Computed values

Compound  Symmetry  System  lab value  Functional  Volume per atom [A^3/atom]
CuAu-ordered copper aluminum selenide  -  -  CuAlSe2 (I-42d): volume = 21.54 Å³/atom (diffraction)  DFT (r2SCAN)  21.6
ordered In₀.₂₅Al₀.₇₅N  P3m1  +3% uniaxial deformation along [0001]  -  DFT (r2SCAN)  11.8
CdZn₅STe₅  Cm  -  -  DFT-PBEsol  27.3
Ti₂NbZn  Cmmm  -  -  SG4  16.0
Ti₂Au₄Ni₂B  I4/mmm  -  -  r2SCAN+rVV10  14.6
HfMoCu  P4/nmm  -  -  MS-PBEl  16.0
BaSrSe₂O₆  R3̄  -  -  DFT (r2SCAN)  18.0
Ti₃S₂Se₄  P3m1  -  -  BEEF-vdW  23.0